Computed values

crystal; symmetry; system; method; remark; result; measured
anti-NiAs-type NbN; -; -; CHGNet 0.3.0 (machine-learned potential); -; volume 10.9 Å³/atom; volume 10.55 Å³/atom (diffraction)
ordered PdCoGe0.5Si0.5; P-6m2; -; GGA-PBEsol; "not the ground state; doubtful"; magnetic moment 0.16 μB/atom; -
cubic SrF2; Fm-3m; +0.8% biaxial strain in the (110) plane; GGA-PBE; doubtful; hole mass (harmonic mean over directions) 2.202 m_e; -
SnPbSSe; -; two-dimensional (2D) nanosheet, +2.25% biaxial strain in its plane; HSE06@PBE; -; theoretical smallest direct gap 1.258 eV; -
MgSn2Cd2S5; Imm2; -; GGA-PBEsol; -; density of states within about 0.2 eV of the Fermi level 0.133 states/eV per atom; -
Al3NPAs; P3m1; -; PET-OMAD-S (machine-learned potential); -; volume 17.5 Å³/atom; -
potassium zinc phosphide (K4ZnP2); R-3m; +0.5% biaxial strain in the (0001) plane; HSE06@PBE; -; theoretical smallest direct gap 1.742 eV; -
MnFeNi6; P4/mmm; +2.4% biaxial strain in the (110) plane, other dimensions held; PW91; -; magnetic moment 1.25 μB/atom; -
silver subfluoride (Ag2F); -; -; rVV10; -; density of states within about 0.2 eV of the Fermi level 0.121 states/eV per atom; -
Pb2TeS; R-3m; -; GGA-PBE; -; "density 7.685 g/cm³; mean distance to the nearest neighbour 3.092 Å; lattice constant a 4.441 Å; lattice constant c 21.78 Å; mean distance from the Pb site to its 6 nearest neighbours 3.145 Å"; -
tantalum vanadium oxide (TaVO5); Pm; -; GGA-PBE; -; volume 13.0 Å³/atom; TaVO5 (Pnma): volume 16.19 Å³/atom (diffraction)
platinum nickel silicide (PtNiSi2); P21; +1% biaxial strain in the (001) plane; CHGNet 0.3.0 (machine-learned potential); -; "energy relative to the unstrained cell 0.786 meV/atom; mean in-plane stress, positive in tension 0.866 GPa"; -
RhCuSbAs; P3m1; -; PET-OMat-S (machine-learned potential); without LO-TO splitting; highest zone-center phonon 230 cm-1; -
SmLa; P4/mmm; -; GGA-PBEsol; -; "lattice constant a 3.622 Å; lattice constant c 5.066 Å; density 7.227 g/cm³; mean distance to the nearest neighbour 3.602 Å"; -
alpha-Si3N4; -; -; GGA-PBEsol; -; bulk modulus 227 GPa; bulk modulus 228.5 GPa (powder, 295 K, X-ray diffraction under static compression to 48 GPa)
ordered Ge0.5Si0.5C; P-4m2; -1.5% biaxial strain in the (001) plane; GFN1-xTB (tight binding); -; "hole mass (harmonic mean over directions) 0.669 m_e; energy relative to the unstrained cell 5.462 meV/atom; mean in-plane stress, positive in tension -5.004 GPa"; -